Simulation summary

[r2SCAN] HfSn2SiO8 in Pm, No. 6: volume = 11.1 Å³ per atom
[LDA] GePN3 in Amm2, No. 38: volume = 11.8 Å³ per atom
[PBE] SnPb3S4 in Cmmm, No. 65, P = 6 GPa: volume = 24.2 Å³ per atom
[PBE] SnGeSe2 in Cm: volume = 25.9 Å³ per atom
[GFN1-xTB (tight binding)] SiGe in C2/c: volume = 23.1 Å³ per atom
[PBEsol+U] tetragonal perovskite SrSnO3: volume = 13.3 Å³ per atom [observed: SrSnO3 (Pnma): volume 13.13 Å³/atom (diffraction)]
[PET-OMat-S (machine-learned potential)] Ta2CrCN2 in P-6m2, No. 187: volume = 10.3 Å³ per atom
[PBE+D3] K2NaAlAs2 in Ibam: volume = 27.0 Å³ per atom
[PBE] GeTe in F-43m, No. 216: volume = 39.2 Å³ per atom [observed: GeTe (Fm-3m): volume 27.16 Å³/atom (diffraction)]
[PBE] Ga3P2Sb in I-4m2, No. 119, (110) in-plane biaxial strain of -4.5%: volume = 22.5 Å³ per atom
[PBEsol] TiHfSiN in R3m, No. 160: volume = 13.5 Å³ per atom
[RPBE] Ta2O5 in Cmmm, No. 65, -1.5% [001] uniaxial strain: volume = 14.1 Å³ per atom [observed: unstrained Ta2O5 (Pmmm): volume 12.73 Å³/atom (diffraction)]
[SCAN] spinel CdIn2S4: volume = 23.1 Å³ per atom [observed: volume 22.48 Å³/atom (diffraction)]
[MACE-MPA-0+D3(BJ) (machine-learned potential)] 2H-AlP, (11-20) in-plane biaxial strain of -2.4%: volume = 19.7 Å³ per atom
[LDA] beta-MgCl2 in P-3m1, +1.5% biaxial strain in the (0001) plane: volume = 21.1 Å³ per atom [observed: unstrained MgCl2 (P-3m1): volume 22.68 Å³/atom (diffraction)]
[MACE-MPA-0 (machine-learned potential)] InCuO in P4322: volume = 17.6 Å³ per atom